ordered In0.5Ga0.5As0.5Sb0.5 [#160], point defect Vac_Sb^{0}, simulation box of 28 atoms
functional: revPBE
remark: doubtful: the moment doesn't fit the electron count, so bands are partly filled on this k-mesh
net magnetic moment of the simulation cell (spin only): 0.536 Bohr magnetons
largest on-site spin moment: 0.076 Bohr magnetons

niobium carbide Nb2C [#164], (10-10) slab, 5.4 Å thin film
functional: GGA-PBEsol
electronic DOS in a window of about ±0.2 eV centered on the Fermi energy: 1.007 states/eV per atom

C40 VSi2 [P6422], (0001) surface, 10.6 Å film
functional: GGA-PBEsol
total magnetic moment per atom: 0.19 Bohr magnetons per atom

ordered AlP0.4As0.6 [#44], point defect Vac_As^{0} (site 2 of 2), simulation box of 30 atoms
functional: GGA-PBEsol
average outward displacement of the defect's nearest neighbors: -0.285 Å
maximum host-atom displacement: 0.426 Å

GeSi2N4 [#6], point defect Vac_N^{0} (site 8 of 8), simulation box of 28 atoms
functional: GGA-PBEsol
average outward displacement of the defect's nearest neighbors: -0.061 Å
maximum host-atom displacement: 0.124 Å

gallium sulfide GaS, 2D sheet
functional: GGA-PBE
E_vac − E_CBM: 3.35 eV

HfSnS2Se2 [P2/m], sheet, 1 layer
functional: DFT-LDA
remark: doubtful: it includes the strain energy of another functional's geometry
formation energy from the elements: -0.86 eV per atom

palladium titanium molybdenum sulfide PdTiMoS6 [#8]
functional: optB88-vdW
computed VBM–CBM gap: 0.00 eV

lithium iron cobalt phosphide Li2FeCoP2 [#115], point defect Na_Li, on 1 of 8 sublattice sites
functional: GGA-PBE
substitution energy: 0.87 eV

ThCr2Si2-type BaCo2As2, (101) slab, 3.8 Å thin film
functional: GGA-PBE
electronic DOS in a window of about ±0.2 eV centered on the Fermi energy: 0.777 states/eV per atom
spin polarisation near the Fermi level: -56.74 %
largest on-site spin moment: 0.893 Bohr magnetons

tantalum tungsten molybdenum phosphide TaWMo4P6 [#25], point defect H_i^{0}, 24-site supercell, all Δμ = 0 relative to the elemental phases
functional: SevenNet-0 (machine-learned potential)
E_f: 0.98 eV

indium gallium arsenide In2GaAs3 [#156], (11-20) slab, 8.4 Å thin film
functional: GGA-PBE
remark: doubtful: it includes the strain energy of another functional's geometry
E_surf: 0.43 J m⁻²

ilmenite CdSnO3, (0001) slab, 10.0 Å thin film
functional: GGA-PBEsol
E_vac − E_CBM: 4.76 eV

MnWCoNi [Fmmm]
functional: DFT-LDA
mean interatomic distance between tungsten and its 12 nearest neighbouring atoms: 2.541 Å

ZnSnSb2, (001) film, about 14 Å thick, with P for the outermost Sb
functional: GGA-PBEsol
WF: 5.24 eV

LiNO2 [#44], (100) slab, 9.9 Å thin film
functional: GGA-PBE
E_vac − E_CBM: 3.79 eV

CuAl3 [P-3m1]
functional: GGA-PBEsol
length of lattice vector a: 2.779 Å
lattice parameter c: 8.791 Å
theoretical density: 4.080 g/cc
average nearest-neighbor distance: 2.639 Å
separation of the closest pair of atoms: 2.592 Å

intermetallic TiAl [#12], (010) slab, 4.4 Å thin film
functional: GGA-PBEsol
average nearest-neighbor distance: 2.640 Å
film thickness t from the outermost nuclear positions: 2.875 Å
separation of the closest pair of atoms: 2.591 Å

sodium bismuth sulfide NaBiS2 [#166]
functional: GGA-PBE
computed smallest valence-to-conduction band gap at the same k-point: 1.641 eV
experiment: NaBiS2 (alloy, Fm-3m): band gap 1.4 eV (nanostructure, optical absorption)

indium oxide In2O3 [#12]
functional: GGA-PBE
formation energy from the elements: -1.50 eV per atom
experiment: In2O3 (Ia-3): formation enthalpy -925.27 kJ/mol (298 K)

intermetallic Cu2Zn [#139], (100) slab, 3.9 Å thin film
functional: GGA-PBEsol
electronic DOS in a window of about ±0.2 eV centered on the Fermi energy: 0.356 states/eV per atom

InAlNSb [#156], (11-20) slab, 3.9 Å thin film
functional: GGA-PBE
IP: 5.05 eV

GaNO4 [#82], (100) slab, 9.1 Å thin film
functional: HSE06@PBE
computed VBM–CBM gap: 5.19 eV

aluminum indium oxide AlInO3 [#161]
functional: HSE06@PBE
computed VBM–CBM gap: 4.04 eV